First-principles data

Al substituting for Pb in Sr2CaPbS4 (P2/m) (25% Al) was studied in HSE06, where its computed maximum gap around the Fermi energy equals 2.301 eV and its computed HOMO-LUMO gap equals 0.000 eV. Within HSE06, a neutral N vacancy (site 4 of 8) in In6GaAlN8 (Cm) (32-atom cell) is found to have a computed maximum gap around the Fermi energy of 1.831 eV and a computed HOMO-LUMO gap of 0.000 eV. PbFCl-type gadolinium oxide chloride was studied in DD-r2SCANH, where its computed maximum gap around the Fermi energy equals 6.797 eV, its computed HOMO-LUMO gap equals 6.797 eV and its max. atomic spin moment ms equals 6.950 μ_B. Experiment gives Sc2S3 (Fddd) a band gap of 2.8 eV. Within mBEEF, monoclinic discandium trisulfide (C2/c, No. 15) is found to have a computed maximum gap around the Fermi energy of 1.599 eV and a computed HOMO-LUMO gap of 1.599 eV. Within AM05, neutral antisite selenium on the sulfur sublattice in rhombohedral Pb8S3SeTe4 (R-3m, No. 166) (32-atom cell) is found to have a computed maximum gap around the Fermi energy of 0.553 eV and a computed HOMO-LUMO gap of 0.553 eV. Within HISS+SOC, neutral antisite sulfur on the tellurium sublattice (next to 1 S, 3 Sb and 2 Te) in triclinic InSb3S2Te4 (P1, No. 1) (30-atom cell) (remark: doubtful: the step to a band edge, which was taken from another method's bands, may not hold here) is found to have a computed maximum gap around the Fermi energy of 0.789 eV and a computed HOMO-LUMO gap of 0.789 eV. A neutral In vacancy in InSb2O4Br (P4/mmm) (32-atom cell) was studied in r2SCAN+D3(BJ), where its computed maximum gap around the Fermi energy equals 1.420 eV and its computed HOMO-LUMO gap equals 0.000 eV. In the lab, undoped La2NiO4 (Cmce) shows a band gap of 4.0 eV (charge-transfer gap from optical and X-ray absorption spectra). Within HSE06, lanthanum-site barium in orthorhombic lanthanum nickel oxide (La2NiO4) (Cmce, No. 64) (25% Ba) is found to have a computed maximum gap around the Fermi energy of 1.417 eV, a computed HOMO-LUMO gap of 1.417 eV, a net spin magnetisation per cell of 3 μ_B and a max. atomic spin moment ms of 1.625 μ_B. Selenium-site tin (site 1 of 3) in wurtz-stannite MgCu2SiSe4 (12.5% Sn) was studied in HISS, where its computed maximum gap around the Fermi energy equals 0.257 eV. Within revPBE0, CdSnPAs (P1) is found to have a computed maximum gap around the Fermi energy of 1.452 eV and a computed HOMO-LUMO gap of 1.452 eV. orthorhombic barium calcium germanide (BaCaGe) (Pnma, No. 62) was studied in GW (G0W0@r2SCAN), where its computed maximum gap around the Fermi energy equals 0.689 eV and its computed HOMO-LUMO gap equals 0.689 eV. Within HSE06, bromine-site selenium (next to 1 Ca and 2 Pb) in a sheet of calcium lead bromide (Ca2PbBr6) (1 in 18) is found to have a computed maximum gap around the Fermi energy of 3.049 eV, a computed HOMO-LUMO gap of 0.812 eV, a net spin magnetisation per cell of 1 μ_B and a max. atomic spin moment ms of 0.556 μ_B. Experimentally, Mg0.5Zn0.5O (alloy) has a band gap of 4.5 eV (film). tetragonal ordered Mg0.5Zn0.5O (P4/nmm, No. 129) was studied in HSE06, where its computed maximum gap around the Fermi energy equals 3.848 eV and its computed HOMO-LUMO gap equals 3.848 eV. Within evGW0@PBEsol, phosphorus-site arsenic in tetragonal copper(I) tetrathiophosphate (I-42m, No. 121) (1 in 4) is found to have a computed maximum gap around the Fermi energy of 1.093 eV and a computed HOMO-LUMO gap of 1.093 eV. Within r²SCAN, a neutral missing mercury atom (next to 1 S and 3 Te) in monoclinic Hg2Zn4STe5 (Cm, No. 8) (36-atom cell) is found to have a computed maximum gap around the Fermi energy of 0.779 eV and a computed HOMO-LUMO gap of 0.000 eV. orthorhombic AlB2P3 (Pmm2, No. 25) was studied in HSE06, where its computed maximum gap around the Fermi energy equals 1.126 eV and its computed HOMO-LUMO gap equals 1.126 eV. Within TM, titanium-site indium (site 1 of 2) in trigonal HfTi2SiC4 (P3m1, No. 156) (1 in 8) (remark: doubtful: the moment doesn't fit the electron count, so bands are partly filled on this k-mesh) is found to have a computed maximum gap around the Fermi energy of 1.060 eV and a computed HOMO-LUMO gap of 0.000 eV. Experiment gives MgMoO4 (C2/m) a band gap of 4.97 eV (single crystal, optical absorption edge). Within N12-SX, wolframite-type MgMoO4 (P2/c) is found to have a computed maximum gap around the Fermi energy of 4.125 eV and a computed HOMO-LUMO gap of 4.125 eV. Experiment gives Sr3CaRu2O9 (P21/c) an ordered moment of 1.77 μB (for Ru, 1.5 K, neutron powder diffraction). monoclinic strontium calcium ruthenium oxide (Sr3CaRu2O9) (P21/c, No. 14) was studied in r2SCAN0 (remark: not the ground state), where its computed maximum gap around the Fermi energy equals 3.230 eV, its computed HOMO-LUMO gap equals 3.230 eV and its max. atomic spin moment ms equals 1.810 μ_B. Within SOGGA, trigonal barium manganese tin oxide (Ba3MnSn2O9) (P-3m1, No. 164) is found to have a computed maximum gap around the Fermi energy of 0.692 eV and a computed HOMO-LUMO gap of 0.692 eV. Within PBEsol, tetragonal Rb2LaNb2O7Cl (P4/mmm, No. 123) is found to have a computed maximum gap around the Fermi energy of 1.595 eV and a computed HOMO-LUMO gap of 1.595 eV. In the lab, Cu3Nb2O8 (P-1) shows a band gap of 2.5 eV (film, 145 nm, 295 K, UV-vis absorption edge). Niobium-site barium in triclinic copper niobium oxide (Cu3Nb2O8) (P-1, No. 2) (1 in 4) was studied in r2SCANh (remark: not the ground state), where its computed maximum gap around the Fermi energy equals 1.460 eV, its computed HOMO-LUMO gap equals 1.460 eV, its net spin magnetisation per cell equals 3 μ_B and its max. atomic spin moment ms equals 0.732 μ_B. Measurements on SrZnO2 (Pnma) find a band gap of 3.95 eV (nanostructure, optical absorption edge). Within HSE06, oxygen-site phosphorus in rhombohedral strontium zincate (R-3m, No. 166) (1 in 14) is found to have a computed maximum gap around the Fermi energy of 1.391 eV, a computed HOMO-LUMO gap of 1.018 eV, a net spin magnetisation per cell of 1 μ_B and a max. atomic spin moment ms of 0.345 μ_B. Experiment gives undoped GeS2 (amorphous) an optical gap of 3.07 eV. Within HSE06+D3(BJ), C substituting for S in GeS2 (P42/nmc) (1 in 16) is found to have a computed maximum gap around the Fermi energy of 1.590 eV, a computed HOMO-LUMO gap of 1.590 eV, a net spin magnetisation per cell of 2 μ_B and a max. atomic spin moment ms of 0.858 μ_B. Within v2-sregTM, a neutral missing lead atom (site 1 of 3) in orthorhombic ordered PbSe0.6Te0.4 (Immm, No. 71) (30-atom cell) is found to have a computed maximum gap around the Fermi energy of 0.779 eV and a computed HOMO-LUMO gap of 0.000 eV. Within HSE06, silicon-site rhodium in orthorhombic Si2CN4 (Aea2, No. 41) (6.25% Rh) is found to have a computed maximum gap around the Fermi energy of 1.608 eV, a computed HOMO-LUMO gap of 1.608 eV, a net spin magnetisation per cell of 1 μ_B and a max. atomic spin moment ms of 0.423 μ_B. Within PBEsol, a neutral As vacancy (site 1 of 2) in B4PAs2Sb (R3m) (32-atom cell) (remark: doubtful: the cell, or its vacuum, may be too small for this result) is found to have a computed maximum gap around the Fermi energy of 0.638 eV and a computed HOMO-LUMO gap of 0.638 eV. In the lab, undoped WMoS4 (alloy, P63/mmc) shows a band gap of 1.4 eV (photoluminescence at ambient conditions). Within SCAN+rVV10, Nb substituting for Mo (site 1 of 2) in WMoS4 (Cm) (1 in 6) (remark: doubtful) is found to have a computed maximum gap around the Fermi energy of 0.392 eV. monoclinic Mg11ScB4N12 (Cm, No. 8) (close pair) was studied in LDA, where its computed maximum gap around the Fermi energy equals 0.804 eV and its computed HOMO-LUMO gap equals 0.804 eV. Copper-site magnesium in orthorhombic strontium lanthanum copper telluride (SrLaCuTe3) (Cmcm, No. 63) (1 in 6) was studied in HSE06, where its computed maximum gap around the Fermi energy equals 1.362 eV and its computed HOMO-LUMO gap equals 0.000 eV. Within HSE06, Ca2Zn2As3 (P-1) is found to have a computed maximum gap around the Fermi energy of 0.824 eV and a computed HOMO-LUMO gap of 0.824 eV. A neutral Na vacancy in NaCrSi2O6 (C2/c) (40-atom cell) was studied in HSE06, where its computed maximum gap around the Fermi energy equals 3.663 eV, its net spin magnetisation per cell equals 11 μ_B and its max. atomic spin moment ms equals 2.571 μ_B.